MgZn3O4 (Pmm2) (-0.8% uniaxial strain along [100]) was studied in DFT (PBE), where its lattice parameter a equals 3.247 Å, its unit-cell parameter b equals 6.521 Å, its unit-cell edge length c equals 4.631 Å, its volumetric mass density equals 4.817 g/cc, its mean nearest-neighbour distance equals 1.992 Å and its minimum first-shell distance around Zn equals 1.996 Å. Experiment gives unstrained ZnGeN2 (Pna21) a volume of 11.40 Å³/atom (diffraction). zinc germanium nitride (R3m) (-1% uniaxial strain along [0001]) was studied in MACE-MPA-0+D3(BJ) (machine-learned potential), where its volume per atom equals 11.8 Å3/atom. Within DFT (PBEsol), HfSnO$_4$ (Cmmm) (-2.25% biaxial strain in the (001) plane) is found to have a distance from oxygen to the furthest atom in its first coordination sphere of 2.076 Å and a lattice strain Δd/d$_0$ of the (001) planes of 1.617 %. Cd$_3$MgSn$_2$O$_8$ (Pm) (-2% biaxial strain in the (100) plane) was studied in SevenNet-l3i5 (machine-learned potential), where its strain energy equals 7.050 meV per atom and its average in-plane stress (σ$_{xx}$ + σ$_{yy}$)/2 (tensile > 0) equals -4.519 GPa. As measured, PbSe (Fm-3m) has a smallest direct gap of 0.29 eV (rocksalt, 300 K, direct). Within AM05, rock-salt PbSe (Fm-3m) is found to have a calculated minimum direct band gap of 0.417 eV. Ge$_5$SeTe$_4$ (R3m) was studied in DFT (PBEsol), where its E$_f$ equals 0.06 eV per atom. silver (Fm$\bar{3}$m) (at 4 GPa) was studied in optB88-vdW, where its DOS within ~0.2 eV of E$_F$ equals 0.267 states/eV per atom and its average Fermi velocity equals 14.27 10⁵ m/s. Within PET-OMAD-S (machine-learned potential), In$_3$P$_2$As (P3m1) is found to have a lowest optical-branch frequency at the BZ center (negative for an imaginary mode) of 42.81 1/cm. TaNbMo (P3m1) was studied in optB88-vdW, where its volume per atom equals 17.3 Å3/atom. Cu$_2$NiAg (R3m) was studied in DFT (PBEsol), where its volumetric mass density equals 9.730 g/cc, its mean nearest-neighbour distance equals 2.513 Å, its lattice parameter a equals 2.627 Å and its Cu-site bond length averaged over the 12 nearest neighbours equals 2.586 Å. Within MACE-MPA-0 (machine-learned potential), SrPbTi$_2$O$_6$ (Pmm2) (remark: without LO-TO splitting) is found to have a highest-frequency Γ mode without LO–TO splitting of 703 1/cm. chalcopyrite magnesium silicon arsenide was studied in revPBE+D3, where its volume per atom equals 23.5 Å3/atom. NbSiC$_2$ (P6$_3$mc) was studied in DFT (PBE), where its DOS within ~0.2 eV of E$_F$ equals 0.428 states/eV per atom. NiCuAl2 (P4/mmm) (+3% biaxial strain in the (001) plane) was studied in DFT (PBE), where its lowest optical-branch frequency at the BZ center (negative for an imaginary mode) equals 138.1 1/cm. Hf$_2$Si$_3$C$_5$ (P3m1) (+3% biaxial strain in the (11-20) plane, other dimensions held) was studied in DFT (PBEsol), where its strain energy equals 30.35 meV per atom and its average in-plane stress (σ$_{xx}$ + σ$_{yy}$)/2 (tensile > 0) equals 12.36 GPa. lead zirconate (I4/m) (on the lattice of PbTiO3) was studied in PBEsol+U, where its calculated band gap equals 1.85 eV. HfWTi3C5 (R3m) (+2% uniaxial strain along [0001]) was studied in PET-OMAD-S (machine-learned potential), where its strain energy equals 4.369 meV per atom and its uniaxial stress σ (positive in tension) equals 6.918 GPa. In the lab, NiSi (Pmmn) shows a bulk modulus of 162 GPa (powder, 300 K, diamond anvil cell XRD to 44 GPa). nickel monosilicide (Pmmn) was studied in DFT (r2SCAN), where its compression modulus equals 184 GPa. Within DFT (PBEsol), Ir$_2$Si (P6$_3$/mmc) is found to have a calculated band gap of 0.00 eV. Within DFT (PBEsol), potassium cobalt fluoride (P4/mmm) (-0.8% uniaxial strain along [110]) is found to have a magnetic moment of 0.00 Bohr magnetons per atom. Ba$_3$AlAs$_3$ (Cmce) was studied in DFT (PBEsol), where its calculated minimum direct band gap equals 0.630 eV. TiSSe (P3m1) was studied in PBE+D3(BJ), where its volume per atom equals 19.3 Å3/atom. HfCr (P$\bar{6}$m2) was studied in LAK, where its DOS within ~0.2 eV of E$_F$ equals 0.917 states/eV per atom, its average Fermi velocity equals 3.427 10⁵ m/s, its electron spin polarization in an energy window around E$_F$ equals 26.50 % and its largest local magnetic moment (spin contribution) equals 2.918 μB. Within GW (G0W0@PBE), Ge3Si (R3m) is found to have a calculated band gap of 0.91 eV. LaYRu$_4$Sb$_4$ (C2/m) was studied in DFT (PBE), where its calculated band gap equals 0.00 eV. stannite Cu2CdSiTe4 (I-42m) (at 2 GPa) was studied in hybrid DFT (HSE06), where its calculated band gap equals 1.28 eV. Within PET-MAD-S 1.6 (machine-learned potential), Hf$_3$W$_3$Sb$_2$ (R32) (remark: without LO-TO splitting) is found to have a highest-frequency Γ mode without LO–TO splitting of 209 1/cm. Within PBE+SOC, an atomically thin sheet of platinum disulfide (+2% biaxial strain in its plane) is found to have an effective mass of electrons of 0.41 m0. Within DFT (PBE), HfVSi4 (Amm2) (at 5 GPa) is found to have a volume per atom of 14.3 Å3/atom. WRe3S2Se6 (P3m1) was studied in PBE+rVV10L (remark: doubtful), where its DOS within ~0.4 eV of E$_F$ equals 0.701 states/eV per atom. Within GFN1-xTB (tight binding), SiGe (R-3m) (-0.5% biaxial strain in the (11-20) plane) is found to have a volume per atom of 23.0 Å3/atom. Within DFT (PBEsol), Lu$_3$Mn$_3$Ga$_2$Si (P$\bar{6}$) (-2% biaxial strain in the (0001) plane) is found to have a DOS within ~0.2 eV of E$_F$ of 0.899 states/eV per atom, an electron spin polarization in an energy window around E$_F$ of -33.15 %, a largest local magnetic moment (spin contribution) of 2.470 μB, a strain energy of 5.185 meV per atom and an average in-plane stress (σ$_{xx}$ + σ$_{yy}$)/2 (tensile > 0) of -2.471 GPa.